| Formula | Symmetry | System | Theory | Remark | Result | experiment |
|---|---|---|---|---|---|---|
| chalcopyrite GaCuTe2 | - | - | PET-OMAD-S (machine-learned potential) | without LO-TO splitting | highest optical phonon frequency at Γ 202 cm^-1 | - |
| YTiSn | P4/nmm | on the lattice of YTiGe | DFT-PBEsol | - | phonon-induced electrical resistivity parallel to the basal plane at 300 K 37.15 uOhm cm; phonon-limited resistivity along the c axis at 300 K 125.8 uOhm cm; electron-phonon coupling strength λ 0.347; electronic mean free path at T = 300 K 3.534 nm | - |
| KF | Fm-3m | at 5 GPa | PET-OMAD-S (machine-learned potential) | - | Hill-averaged shear modulus G_H 22.17 GPa; Young's modulus (Voigt–Reuss–Hill average) 58.84 GPa; elastic modulus C11 123.6 GPa; elastic modulus C12 23.41 GPa; elastic modulus C44 11.92 GPa; Poisson's ratio (Voigt–Reuss–Hill average) 0.327 | KF (Fm-3m) at ambient pressure: shear modulus = 16.4 GPa (single crystal, Voigt-Reuss-Hill average of single-crystal constants), Young's modulus = 41 GPa, C44 = 12.81 GPa (single crystal, 298 K), Poisson's ratio = 0.28; KF (NaCl type, Fm-3m) at ambient pressure: C12 = 14.6 GPa (single crystal, 298 K); KF (cubic, Fm-3m) at ambient pressure: C11 = 64.9 GPa (single crystal, 295 K) |
| MgGeN2 | I-42d, no. 122 | - | PET-OMAD-S+D3(BJ) (machine-learned potential) | - | lowest optical phonon frequency at Γ (imaginary shown as negative) 246.5 cm^-1; directionally averaged lattice thermal conductivity κ_L at 300 K 61.52 W m⁻¹ K⁻¹; κ_L perpendicular to c at 300 K 60.02 W m⁻¹ K⁻¹; lattice thermal conductivity parallel to c (300 K) 64.52 W m⁻¹ K⁻¹; lattice thermal conductivity (κ_xx + κ_yy + κ_zz)/3 at 300 K with one isotope per element 68.24 W m⁻¹ K⁻¹ | - |